CaInN$_{2}$Tl (Cm) by PBEsol → volume 16.1 Å³/atom
MgTiO3 (Pm-3m) by PBEsol → bulk modulus 194 GPa; vs lab value: MgTiO3 (R-3): bulk modulus = 161 GPa (single crystal, high-pressure single-crystal X-ray diffraction)
GaIn$_{3}$S$_{2}$Se$_{2}$ (P3m1), +1.5% (0001) biaxial strain by PBE+D3(BJ) → mean electron effective mass 0.14 m_e
AlCaF$_{6}$Li (P312) by PBEsol → volume 11.6 Å³/atom; vs lab value: AlCaF6Li (P-31c): volume = 11.57 Å³/atom (diffraction)
Si2As2O (Cmc21) by HSE06@PBE → calculated band gap 1.84 eV
antifluorite Cl$_{6}$K$_{2}$Re by PET-OMat-S (machine-learned potential) (remark: not the ground state) → shear modulus (Hill average) 5.43 GPa, Young's modulus (Hill average) 14.07 GPa, elastic constant C11 17.14 GPa, elastic constant C12 8.61 GPa, elastic constant C44 6.39 GPa, Poisson's ratio (Hill average) 0.295
HfO$_{6}$Si$_{2}$ (C2) by SevenNet-l3i5 (machine-learned potential) → formation energy -2.97 eV/atom
CaMnBi2 (I-4m2), +3% uniaxial strain along [100] by PBEsol → net magnetic moment 0.00 μB/atom
ordered In$_{0.75}$Al$_{0.25}$Sb (Cm), Cm chemical order, 33% hetero-pairs by optB88-vdW (remark: doubtful: it includes the strain energy of another functional's geometry) → energy relative to the Cm order with 42% unlike pairs 0.454 meV/atom
Ge$_{4}$SSe$_{2}$Te (Pm), uniaxial strain ε = -0.5% along [010] by rev-vdW-DF2 → mean electron effective mass 0.25 m_e
rock-salt NTi (Fm-3m), -4.5% (001) biaxial strain by MEAM (force field) (remark: without LO-TO splitting) → highest zone-center phonon frequency 599 cm-1
MnNiAl4 (I4/mmm) by SevenNet-0 (machine-learned potential) → volume 15.4 Å³/atom